F on O's site next to Si on Y's site in cubic Y2O3 (space group Ia-3) was studied in hybrid DFT (HSE06), where its binding energy of the complex for Fermi level at the host's own trapped hole's level (energy cost of separating the pair) equals 0.12 eV, its binding energy of the complex for E_F = E_v + E_g/2 (energy cost of separating the pair) equals 0.34 eV and its binding energy of the complex for neutral pair from neutral constituents (energy cost of separating the pair) equals 1.80 eV.

Within DFT (r2SCAN), a (100)-oriented arsenopyrite-type FeSbS surface (outermost layer Sb, subsurface Fe, from the bulk band edges) is found to have a conduction band minimum below the vacuum level of 4.04 eV.

Within DFT (r2SCAN), 10H-zinc sulfide is found to have a V/N of 19.6 Å3/atom. Experimentally, ZnS (P63mc) has a volume of 19.76 Å³/atom (10-layer polytype, diffraction).

An interstitial H atom (H_i) in orthorhombic BaP4Te2 (space group Pnma, no. 62) was studied in hybrid DFT (HSE06) (remark: further charges may be stable), where its (+/-) thermodynamic transition level above the valence band edge equals 0.99 eV and its (+/-) thermodynamic transition level below the conduction band edge equals 0.71 eV.

monoclinic tantalum iridium telluride (space group Cm, no. 8) was studied in r2SCAN+rVV10, where its nearest-neighbour Ta–Te distance equals 2.64 Å and its nearest-neighbour Ir–Te distance equals 2.67 Å.

Interstitial Hf in Hf2TeS6 (space group C2/m) was studied in hybrid DFT (HSE06) (remark: further charges may be stable), where its (+/0) thermodynamic transition level above the valence band edge equals 1.75 eV and its (+/0) thermodynamic transition level below the conduction band edge equals 0.00 eV.

Within DFT (r2SCAN), a random mixed crystal of Ta1.25V0.75O5 (space group C2/c, no. 15) is found to have an enthalpy of formation of -2.82 eV atom⁻¹.

Within DFT (r2SCAN), a (101)-oriented tetragonal La3Ni2P2N3 surface (space group I4/mmm, no. 139) (outermost layer half a plane of N, subsurface La and Ni) is found to have a surface formation energy of 1.61 J m⁻².